Q: What does r²SCAN give for Ti10Al9 (I4/mmm)?
A: The enthalpy of formation is -0.42 eV per atom.

Q: What does vdW-DF-cx give for c-boron nitride?
A: The mean atomic volume is 5.9 Å³ per atom.
Experiment gives BN (F-43m) a volume of 5.91 Å³/atom (diffraction).